First-principles data

In$_{2}$AlN$_{3}$ (P3m1, #156), -1% isotropic strain within the (0001) plane by GGA-PBEsol → calculated energy gap 0.28 eV
Li$_{2}$GaBO$_{4}$ (I-4, #82) by r²SCAN → enthalpy of formation -2.36 eV atom⁻¹
MgHfAg$_{4}$ (Cmmm, #65), external pressure of 1.5 GPa by r²SCAN (remark: without LO-TO splitting) → ω$_{max}$(Γ) 237 cm^-1
sulfuryl azide fluoride (N$_{3}$SO$_{2}$F) (Cc, #9), external pressure of 0.5 GPa by rVV10 → average volume per atom 13.5 A^3/atom
ScAlN$_{2}$ (P-4m2, #115), -2% isotropic strain within the (001) plane by PET-OMat-S+D3(BJ) (machine-learned potential) → strain-induced change in total energy 6.477 meV per atom, direction-averaged in-plane stress σ$_{ip}$ (positive for tension) -4.361 GPa
Sr$_{5}$Mg (P-6m2, #187) by PET-OMAD-S (machine-learned potential) → enthalpy of formation 0.05 eV atom⁻¹
MnMoN$_{2}$ (P6$_{3}$/mmc, #194) by SevenNet-0 (machine-learned potential) (remark: not the ground state) → lowest zone-center optical phonon frequency (negative if imaginary) -124.8 cm^-1
monoclinic wolframite-type CuWO4 (P2/c) by HSE06 (remark: not the ground state) → average volume per atom 11.0 A^3/atom; vs experiment: CuWO4 (P-1): volume 11.10 Å³/atom (diffraction)
FePd2Cu (P4/mmm), -1.5% uniaxial strain along [001] by MACE-MPA-0 (machine-learned potential) → strain-induced change in total energy 0.835 meV per atom, σ (uniaxial, tension positive) -1.243 GPa
Zr$_{6}$AuP$_{2}$ (P-62m, #189) by PET-OMat-S (machine-learned potential) → G$_{VRH}$ 45.75 GPa, Hill Young's modulus E$_{H}$ 122.5 GPa, C$_{11}$ 191.5 GPa, C$_{12}$ 98.57 GPa, C$_{13}$ 103.1 GPa, C$_{33}$ 150.7 GPa
Hf$_{2}$SiO (P6$_{3}$/mmc, #194), +1% isotropic strain within the (0001) plane by GGA-PBEsol → calculated energy gap 0.00 eV
Hf$_{2}$SnPtSe$_{8}$ (P3m1, #156), lattice parameters set to Hf$_{2}$SnPtS$_{8}$ values by rVV10 (remark: without LO-TO splitting) → ω$_{max}$(Γ) 261 cm^-1
Au$_{2}$Pd$_{3}$In (P-6m2, #187) by GGA-PBEsol → C$_{33}$ 178.0 GPa, C$_{44}$ 19.47 GPa, direction-averaged Drude plasma frequency 4.725 eV, intraband plasma frequency ω$_{p}$ (E ∥ ab) 4.924 eV, intraband plasma frequency ω$_{p}$ (E ∥ c) 4.299 eV, direction-averaged ρλ 7.972 10⁻¹⁶ Ω m²
ZrPtGe (P6$_{3}$mc, #186) by GGA-PBEsol → longitudinal wave speed c$_{L}$ in a polycrystal 4.676 km s⁻¹, polycrystalline shear wave velocity 2.449 km s⁻¹, elastic Debye temperature θ$_{D}$ 314.0 K
Mo$_{3}$B$_{4}$ (Immm, #71) by r²SCAN-L → DOS within ~0.2 eV of E$_{F}$ 0.446 states/eV per atom
LiScRhSb (F-43m, #216) by PET-MAD-S 1.6 (machine-learned potential) → average volume per atom 16.6 A^3/atom
BAl$_{6}$P$_{6}$As (R3m, #160) by HSE06 → average volume per atom 19.6 A^3/atom
Pb$_{4}$CdS$_{3}$Se$_{2}$ (I4mm, #107), +1.5% isotropic strain within the (110) plane by HSE06 → a-axis lattice constant 4.260 Å, cell length c 30.18 Å, density ρ 7.249 g/cm³, nearest-neighbor distance averaged over all atoms 2.796 Å, shortest bond length from Se to its first coordination sphere 2.789 Å, longest Se bond length in the first coordination shell 3.428 Å
LaYCoNiSe$_{6}$ (R3, #146) by HSE06 → enthalpy of formation -1.08 eV atom⁻¹
BiSb$_{3}$S$_{4}$F$_{4}$ (Pm, #6) by rVV10 → CBM effective mass 0.48 m₀
diyttrium triselenide (Y$_{2}$Se$_{3}$) (C2/m, #12), -1.5% isotropic strain within the (001) plane by PET-OMat-S (machine-learned potential) → lowest zone-center optical phonon frequency (negative if imaginary) 72.74 cm^-1
ScZn2SbS5O (P1) by MACE-MPA-0 (machine-learned potential) → bulk modulus K 74 GPa
CdMg3ZnS2Te3 (Cm), -1.6% biaxial strain in the (001) plane by HSE06 → calculated minimum direct energy gap 2.186 eV
sulfurous anhydride (SO$_{2}$) (C2/c, #15) by HSE06+D3(BJ) (remark: doubtful: it relaxed to a cell whose proportions differ from the given one's by over 8%; without LO-TO splitting) → ω$_{max}$(Γ) 953 cm^-1; vs experiment: SO2 (Aea2): highest zone-centre phonon 1322 cm⁻¹ (infrared absorption)